LDA run on vanadyl molybdate (P4/n, tetragonal) finished: density of states N(E) averaged over approximately EF ± 0.4 eV = 0.317 states/eV per atom, max. atomic spin moment ms = 0.000 μB; vs lab value: ordered moment = 0.41 μB (for V, 2 K, neutron powder diffraction)
rVV10 run on ZrVTe4 (P2/m, monoclinic), ultrathin sheet, 1-layer finished: ΔEf = -0.4 eV/atom
HISS run on Al3B2As5 (Imm2), (100) surface, 3.7 Å film finished: ionization energy = 6.2 eV
r2SCAN run on Co8Si(110) slab (I4/mmm, tetragonal), 20.8 Å slab finished: average distance from each atom to its closest neighbor = 2.452 angstrom, z_max − z_min of the slab's atomic positions = 19.21 angstrom, smallest interatomic separation = 2.440 angstrom
r2SCAN run on CaTi2In3Ga (Fmm2, orthorhombic) finished: mean atomic volume = 21 Å³ per atom
PBEsol run on In8Te2Se3S3, neutral Te vacancy (site 2 of 2) in a sheet, 32-atom cell (remark: doubtful) finished: ionization energy = 5.5 eV
PBEsol run on TiNb2Si6 (C222) finished: mean atomic volume = 14 Å³ per atom
r2SCAN run on CaMgGe(100) slab (Pnma, orthorhombic), 14.8 Å slab finished: ionization energy = 2.1 eV